DFT results

B1 lithium chloride; GW (G0W0@PBE); calculated bandgap 9.0 eV; vs observed: band gap = 9.4 eV (rock salt, mostly low-temperature values)
Al4C2Si in R3m, No. 160; PBE; average volume per atom 14 Å3/atom
Cu2Ga2HfO8Sn in Imm2, No. 44; SevenNet-l3i5 (machine-learned potential); formation enthalpy -1.6 eV per atom
CuPt-ordered In2PAs in R3m; PBE (remark: doubtful: the gap is so narrow that the bands may be crossed or inverted); calculated minimum direct energy gap 0.096 eV
hexagonal Rb3Sb in P63/mmc; PBEsol; density 3.293 g/cm³; average nearest-neighbor distance 3.663 angstrom; unit cell dimension a 6.291 angstrom; lattice constant c 11.13 angstrom; Rb-site bond distance averaged over the first neighbor shell 3.990 angstrom; vs observed: a = 6.28, c = 11.18 Å (powder, X-ray diffraction); Rb3Sb (cubic): density = 3.64 g/cm³ (X-ray density)
Mg2SSe in P-4m2, No. 115, (001) biaxial strain, ε = -1%; PBEsol (remark: without LO-TO splitting); highest-frequency Γ mode without LO–TO splitting 332 cm-1
MoWCo4 in F-43m; WC (remark: doubtful); net spin moment 0.2 μB/atom
GeN8Si5 in Pm, No. 6, (001) biaxial strain, ε = +0.8%; GFN1-xTB (tight binding); calculated minimum direct energy gap 4.041 eV